Computed values

1. LiInO (P4/mmm, tetragonal), +1.6% biaxial strain in (110), no Poisson relaxation: DFT-PBE calculated E_gap 0.00 eV
2. In5Al3P7As (Cm), -3% biaxial strain in the (001) plane: DFT-PBEsol longest In–neighbour distance in the first coordination sphere 2.581 angstrom, lattice strain perpendicular to the (001) planes 3.208 %
3. Hf3V2N5 (R-3m), +3% biaxial strain in the (0001) plane: DFT-PBEsol lattice strain perpendicular to the (0001) planes -2.538 %
4. Bi3Se4Br (C2/m), +1.6% uniaxial strain along [010]: SevenNet-l3i5+D3(BJ) (machine-learned potential) strain energy 1.028 meV atom⁻¹, uniaxial stress (+ tensile, − compressive) 0.727 GPa
5. Bi₆TeSe₅ (P3m1, trigonal), under biaxial strain of -1.5% in the (0001) plane: GFN1-xTB (tight binding) strain energy 2.659 meV atom⁻¹, ⟨σ∥⟩ (tension positive) -1.024 GPa
6. Cu₃AuSb₄ (P2/m, monoclinic): DFT-r2SCAN electronic density of states near the Fermi level (within about 0.2 eV) 0.402 states/eV per atom
7. enargite-type copper thiophosphate: DFT-PBEsol (remark: without LO-TO splitting) highest optical phonon frequency at Γ 491 1/cm; vs lab value: highest zone-centre phonon 539 cm⁻¹ (298 K, A' mode, IR and Raman)
8. SnSiO₄ (P2, monoclinic): HSE06@PBE calculated lowest direct band-gap energy E_dir 3.998 eV
9. MoWS2Se2 (P-6m2): optB88-vdW reciprocal of the direction-averaged inverse hole effective mass 0.750 m_e
10. germanium-II: DFT-PBE electronic density of states near the Fermi level (within about 0.2 eV) 0.419 states/eV per atom, mean Fermi velocity ⟨vF⟩ 13.29 10⁵ m/s
11. ZrMoN₂ (P4/mmm, tetragonal): SCAN calculated E_gap 0.00 eV
12. WS3 (P4/ncc): PBE+D3(BJ) V/N 23.4 Å³ per atom
13. Ga3O4 (Fd-3m): DFT (LDA) (remark: doubtful: it includes the strain energy of another functional's geometry) formation enthalpy -1.93 eV per atom
14. CdHgAsCl (P3m1), at 0.5 GPa: DFT-PBE unit-cell parameter a 4.506 angstrom, c-axis length 7.045 angstrom, density 5.675 g/cm³, average nearest-neighbor distance 2.630 angstrom
15. Zn₅Mg₂O₇ (R3m, rhombohedral): rigid-ion Morse (force field) frequency of the lowest Γ-point optical mode (negative values denote imaginary frequencies) 41.09 1/cm
16. NiTiSi (F4̄3m, cubic): DFT-r2SCAN reciprocal of the direction-averaged inverse hole effective mass 1.025 m_e
17. Zn₃MgS₄ (P3m1, trigonal), -1.2% [0001] uniaxial strain: DFT-PBEsol static dielectric constant ε0 8.4
18. Ru4Mn3 (R3), at 10 GPa: DFT-PBE V/N 12.4 Å³ per atom
19. In₄Cu (C2/m, monoclinic): DFT-PBE formation enthalpy 0.11 eV per atom
20. SnTiBa₂O₆ (P4mm, tetragonal), under biaxial strain of -0.5% in the (001) plane: rigid-ion Morse (force field) (remark: doubtful) V/N 13.3 Å³ per atom
21. Zn3In2Si3N8 (Pm), -1.5% uniaxial strain along [100]: DFT-PBEsol longest N–neighbour distance in the first coordination sphere 2.064 angstrom, mean transverse normal strain 0.391 %
22. TlAl2CAs (P4mm): DFT-PBE (remark: doubtful: it includes the strain energy of another functional's geometry) formation enthalpy 0.11 eV per atom
23. NbN (Fm-3m): DFT-PBE bulk modulus B 313 GPa; vs lab value: bulk modulus 292 GPa (single crystal, from measured single-crystal elastic constants)
24. Ti4PtNi3Si4 (Pm): CHGNet 0.3.0 (machine-learned potential) V/N 13.7 Å³ per atom
25. GaAuSc (P6₃mc, hexagonal): PET-MAD-S 1.6 (machine-learned potential) G_VRH 40.39 GPa, VRH-averaged elastic modulus E 105.6 GPa, C11 182.9 GPa, C12 99.55 GPa, C13 64.37 GPa, C33 87.08 GPa
26. Zn₄Te₃Se (P4̄3m, cubic): PET-OMAD-S (machine-learned potential) frequency of the lowest Γ-point optical mode (negative values denote imaginary frequencies) 53.37 1/cm
27. Na₃H₆TaO₇ (R3, rhombohedral), under biaxial strain of +0.8% in the (0001) plane: DFT (LDA) (remark: doubtful) reciprocal of the direction-averaged inverse hole effective mass 4.828 m_e
28. GeSn₂N₄ (Pm, monoclinic), at 2 GPa: DFT-PBEsol V/N 14.5 Å³ per atom
29. InCuO (Cmme), at 2.5 GPa: DFT-PBEsol unit-cell parameter a 5.968 angstrom, cell parameter along the b axis 8.745 angstrom, c-axis length 3.594 angstrom, density 6.882 g/cm³, average nearest-neighbor distance 1.988 angstrom, shortest bond length from O to its first coordination sphere 1.827 angstrom
30. AlGa₅In₂N₈ (P3m1, trigonal), under biaxial strain of -1.6% in the (0001) plane: GFN1-xTB (tight binding) V/N 13.6 Å³ per atom
31. MgHgS2 (P-4m2): PET-OMat-S (machine-learned potential) (remark: without LO-TO splitting) highest optical phonon frequency at Γ 332 1/cm
32. Au₃NaS₂ (C2/m, monoclinic): PET-MAD-S 1.6 (machine-learned potential) (remark: without LO-TO splitting) highest optical phonon frequency at Γ 359 1/cm